| Formula | Space group | Case | Functional | Volume [Å^3/atom] | experiment |
|---|---|---|---|---|---|
| SnC | R3m | - | DFT-PBEsol | 15.9 | - |
| HfSn2PtSe8 | No. 10 | - | HSE06+D3 | 25.6 | - |
| Mn4FeCoAl6 | No. 38 | - | PET-OMat-S (machine-learned potential) | 12.4 | - |
| Cd5S2SeTe2 | No. 107 | - | DFT-PBEsol | 24.8 | - |
| L12 TiPt3 | No. 221 | -3% uniaxial strain along [110] | DFT-r2SCAN | 14.9 | unstrained TiPt3 (Pm-3m): volume 14.80 Å³/atom (diffraction) |
| tetragonal thallium indium selenide | - | - | DFT (LDA) | 26.5 | volume 27.90 Å³/atom (diffraction) |
| GaAl3BN5 | No. 8 | - | DFT-HSE06 | 9.6 | - |
| Sc3Sb2Te | No. 194 | - | DFT-r2SCAN | 25.6 | - |
| YPd5Al2 | I4/mmm | at 10 GPa | BEEF-vdW | 15.3 | - |
| NiIr2Ge2 | No. 127 | at 5 GPa | GAM | 14.0 | - |
| CdSnHg4Zn2Te8 | No. 8 | - | DFT-r2SCAN | 33.4 | - |
| K2TlPO4 | No. 44 | +0.75% biaxial strain in the (001) plane | MACE-MPA-0 (machine-learned potential) | 18.4 | - |
| Co6NiPd | Pm | Pm order with 67% unlike pairs | SevenNet-0 (machine-learned potential) | 11.4 | - |
| Li4RuO4 | No. 87 | - | DFT-r2SCAN | 10.1 | - |
| W3Co2Al3 | No. 189 | +1.2% biaxial strain in the (11-20) plane | DFT-HSE06 | 14.3 | - |
| MgLi2SiS2Se2 | No. 6 | Pm order with 50% unlike pairs | DFT-PBEsol | 21.5 | - |